compound & space group & theory & remark & formation energy from the elements [eV atom⁻¹] & experiment \\
\hline
CdCuO2 & P-4m2 & DFT (LDA) & - & -0.98 & - \\
Li2TaNbO6 & R3 & DFT (LDA) & doubtful: it includes the strain energy of another functional's geometry & -2.96 & - \\
Ru3Pd2Ge2Si3 & Cmmm & DFT (PBE) & doubtful: it includes the strain energy of another functional's geometry & -0.25 & - \\
AgCoO2 & R-3m & LAK & - & -1.05 & - \\
GeTiO3 & Amm2 & DFT (r2SCAN) & - & -2.36 & - \\
AuMgPt4 & P-6 & PW91 & doubtful: it includes the strain energy of another functional's geometry & -0.31 & - \\
NaTl-type NaIn & - & SevenNet-l3i5 (machine-learned potential) & - & -0.17 & - \\
Sr2Mn2ZnPb3 & I4mm & SevenNet-0 (machine-learned potential) & - & -0.04 & - \\
ordered Hg0.2Zn0.8S & R3m & DFT (r2SCAN) & doubtful: it includes the strain energy of another functional's geometry & -0.80 & - \\
Pb3ZnS2Te2 & P4/mmm & MACE-MPA-0 (machine-learned potential) & - & -0.32 & - \\
Cu2CoSnS4 & C2 & PET-OMat-S (machine-learned potential) & - & -0.33 & - \\
ZrSiC2 & P3m1 & DFT (PBEsol) & - & -0.04 & - \\
MgCu2 & Fd-3m & rVV10 & - & -0.14 & formation enthalpy -33.55 kJ/mol (calorimetry) \\
ordered In0.75Ga0.25N & R3m & MACE-MPA-0 (machine-learned potential) & - & -0.04 & - \\
RuNiGeSi & Pmn21 & SevenNet-0 (machine-learned potential) & - & -0.47 & - \\
MoTiN2 & P4/mmm & rev-vdW-DF2 & - & -1.14 & - \\
Cd2Mg3Se3Te2 & R3m & PBE+D3 & doubtful: it includes the strain energy of another functional's geometry & -0.86 & - \\
ZrTa & P-3m1 & DFT (r2SCAN) & - & 0.28 & - \\
GaSb & P4/nmm & rev-vdW-DF2 & - & 0.13 & GaSb (F-43m): formation enthalpy -45.91 kJ/mol, or -0.2379 eV/atom (298 K, tin solution calorimetry) \\
Ga3AlAs2P2 & Cm & DFT (PBEsol) & - & -0.40 & - \\
EuRe4B4 & P42/n & PBE+U & - & -0.24 & - \\
MgZnTi2O6 & C2/c & DFT (r2SCAN) & - & -2.88 & - \\
MgScS2I & I-4m2 & DFT (PBEsol) & - & -1.41 & - \\
Hf2MoN3 & P-3m1 & PET-MAD-S 1.6 (machine-learned potential) & - & -1.40 & - \\
CsZrCl3 & P63/mmc & PET-OMat-S (machine-learned potential) & - & -1.87 & - \\
TlGaTe2 & P4/mmm & DFT (PBEsol) & - & -0.01 & - \\
HfTaGeO6 & Imm2 & DFT (PBEsol) & - & -2.54 & - \\
ScPd5 & F-43m & PET-OMat-S (machine-learned potential) & - & -0.42 & - \\
ordered Rb0.5Li0.5S & P3m1 & DFT (PBEsol) & - & -0.76 & - \\
MoTeC2Se2 & P2/m & DFT (r2SCAN) & doubtful: it includes the strain energy of another functional's geometry & 0.82 & - \\
B1 InSb & - & DFT (PBEsol) & - & 0.01 & InSb (F-43m): formation enthalpy -30.5 kJ/mol, or -0.158 eV/atom (298.15 K) \\
Sr3Hg & Fm-3m & PBE+D3 & - & -0.06 & - \\